{"formula": "PbSnSSe", "sg": "R3m", "xc": "B3PW91", "calculated band gap [eV]": 0.79}
{"formula": "C (carbon)", "case": "atomically thin sheet, bilayer, 0° twist, C at the hollow site", "xc": "DFT (LDA)", "remark": "doubtful", "work function [eV]": 4.67}
{"formula": "Mg2AuAgCd2", "sg": "P-6m2, #187", "xc": "DFT-PBE", "electronic density of states near the Fermi level (within about 0.4 eV) [states/eV per atom]": 0.277}
{"formula": "TaNbCN", "sg": "Pmm2, #25", "case": "1:1 superlattice", "xc": "MACE-MPA-0 (machine-learned potential)", "bulk elastic modulus [GPa]": 300}
{"formula": "PdBr2 (palladium(II) bromide)", "sg": "C2/c, #15", "observed": "volume = 27.39 Å³/atom (diffraction)", "xc": "DFT (LDA)", "mean atomic volume [Å³/atom]": 24.2}
{"formula": "Ti2TaNbCu2Ru2", "sg": "Pmmm, #47", "case": "1:1 superlattice", "xc": "DFT (LDA)", "electronic density of states near the Fermi level (within about 0.4 eV) [states/eV per atom]": 0.777}
{"formula": "SrCa", "sg": "P4/mmm, #123", "case": "1:1 superlattice", "xc": "PET-OMat-S (machine-learned potential)", "mean atomic volume [Å³/atom]": 48.2}
{"formula": "Mn2FePdNi4", "sg": "P-4m2, #115", "case": "2:2 superlattice", "xc": "DFT-PBEsol", "magnetic moment per atom [μB/atom]": 1.47}